formula & space group & case & method & remark & result & expt. \\
\hline
(100)-oriented Al$_3$As$_2$Sb surface & Imm2 & 8.3 Å film & HSE06@PBE & - & ionisation energy 5.56 eV & - \\
PbBr$_2$ (lead(II) bromide) & R$\bar{3}$m & two-dimensional crystal, 2 layers & rVV10 & - & computed E$_g$ (direct) 2.562 eV & bulk PbBr2 (Pnma): optical gap = 3.97 eV (8 K, polarized reflectance) \\
MgCd2O3 & P-3m1 & (10-10) surface, 5.6 Å film & PBEsol & - & electron affinity (EA) 4.95 eV & - \\
In$_4$AsP$_3$ & P$\bar{4}$3m & - & MACE-MPA-0 (machine-learned potential) & - & average volume per atom 27.4 Å³/atom & - \\
Hf$_2$MgN$_3$I & P4/mmm & neutral nitrogen vacancy (V$_{\mathrm{N}}$) (6-fold site), 28-atom cell, from the pure elements & r²SCAN & doubtful & defect formation enthalpy ΔH$_f$ 4.21 eV & - \\
(100)-oriented monoclinic AlGaO$_3$ surface & - & 5.9 Å film & PBEsol & - & ionisation energy 7.22 eV & - \\
Sc$_2$AgNaTe$_2$Se$_2$ & P4/mmm & substitutional zinc on the silver site (Zn$_{\mathrm{Ag}}$), 1 in 4 & PBE & - & N(E) within ~0.4 eV of E$_F$ 0.275 states/eV per atom & - \\
SrBaH$_3$NO$_6$ & P$\bar{6}$ & - & PBE & - & static dielectric constant ε$_0$ 9.6 & - \\
Al$_3$BN$_4$ & Cmc2$_1$ & neutral aluminum self-interstitial (Al$_{\mathrm{i}}$), 32-atom cell, from the pure elements & r²SCAN & - & defect formation enthalpy ΔH$_f$ 5.94 eV & - \\
(100)-oriented D022 Pd$_3$V surface & I4/mmm & 3.8 Å film & PBE+rVV10L & doubtful: it includes the strain energy of another functional's geometry & surface energy σ 2.03 J/m² & - \\
Sc$_2$Lu$_3$N$_5$ & R$\bar{3}$m & - & PET-MAD-S 1.6 (machine-learned potential) & - & ΔE$_f$ -2.16 eV/atom & - \\
Sr4Hf2ZrNbO12 & I4/mmm & - & revPBE & doubtful: it includes the strain energy of another functional's geometry & mixing energy relative to Sr$_2$HfNbO$_6$ and Sr$_2$HfZrO$_6$ in the P4/mmm structure 11.33 meV atom⁻¹ & - \\
Ni$_5$Ir$_2$CoSi$_8$ & Pm & - & r²SCAN & - & ΔE$_f$ -0.54 eV/atom & - \\
Al$_2$NP & R3m & - & PET-OMat-S (machine-learned potential) & - & ΔE$_f$ -0.70 eV/atom & - \\
VMoH & Cm & (010) surface, 6.3 Å film & PBE & - & slab thickness between the outermost nuclei 5.400 Å; shortest interatomic distance d$_{min}$ 1.752 Å & - \\
Be$_2$Br$_3$Cl & Cm & - & LDA & doubtful: it includes the strain energy of another functional's geometry & mixing energy relative to BeCl$_2$ and BeBr$_2$ in the Ibam structure 4.649 meV atom⁻¹ & - \\
La3Pd2 & R-3 & - & SevenNet-l3i5 (machine-learned potential) & - & compression modulus 44 GPa & - \\
SnSiC$_2$ & P3m1 & - & PBE & - & compression modulus 159 GPa & - \\
GaInS$_2$ & P3m1 & - & MACE-MPA-0+D3(BJ) (machine-learned potential) & - & average volume per atom 24.2 Å³/atom & - \\
MoW$_2$N$_3$ & P$\bar{6}$m2 & neutral tungsten vacancy (V$_{\mathrm{W}}$), 24-atom cell, from the pure elements & LDA & - & defect formation enthalpy ΔH$_f$ -0.99 eV & - \\
W2Mo2S5Se3 & Cm & sheet, 2 layers & PBE+D3(BJ) & - & mean NN distance 2.433 Å; separation of the outermost nuclei along the surface normal 9.705 Å; average interlayer spacing 6.214 Å & - \\
ZnCr2O4 & I41/amd & - & PBEsol & - & lattice parameter a 5.894 Å; lattice constant c 8.157 Å & a = 5.888, c = 8.309 Å (5.4 K, synchrotron X-ray powder diffraction) \\
Al$_2$GaAs$_3$ & Imm2 & neutral arsenic vacancy (V$_{\mathrm{As}}$) (next to 3 Al and 1 Ga), 30-atom cell, from the pure elements & PBEsol & - & defect formation enthalpy ΔH$_f$ 3.70 eV & - \\
RbKCl2 & R-3m & (11-20) surface, 9.0 Å film & PET-OMat-S+D3(BJ) (machine-learned potential) & - & surface energy σ 0.33 J/m² & - \\